Computed values

crystal	symmetry	case	functional	remark	highest phonon wavenumber at q = 0 (without LO–TO splitting) [cm^-1]	measured
Ti2Os3P2	R3m	-	PBEsol+U	without LO-TO splitting	335	-
ordered Hf0.5Ti0.5Sn	P4/mmm	-	DFT (LDA)	without LO-TO splitting	240	-
Pd4CuGaP	P4/mmm	-	DFT-PBEsol	without LO-TO splitting	327	-
SrZnO2	Cmcm	-	DFT-PBEsol	without LO-TO splitting	641	-
KAg3Se2	P-3m1	-	DFT (r2SCAN)	without LO-TO splitting	266	-
fergusonite LaNbO4	C2/c	+1.6% uniaxial strain along [001], other dimensions held	DFT-PBEsol	without LO-TO splitting	779	LaNbO4 (C2/c): highest zone-centre phonon = 803 cm⁻¹ (at room temperature, by Raman spectroscopy, on a polycrystal)
HfPdAl2	P4/mmm	on the lattice of HfPdGa2	rev-vdW-DF2	without LO-TO splitting	322	-
WC-type TaC	P-6m2	-	PET-OMat-S (machine-learned potential)	without LO-TO splitting	493	-
ordered ScTe0.5S0.5	R-3m	-	hybrid DFT (HSE06)	without LO-TO splitting	345	-
MgZnPb2Br8	C2/m	-4.5% uniaxial strain along [010]	rVV10	without LO-TO splitting	230	-
Rb2MgCl4	I4/mmm	-	DFT-PBEsol	without LO-TO splitting	283	-
TaAuCu	P-6m2	-	DFT-PBEsol	without LO-TO splitting	228	-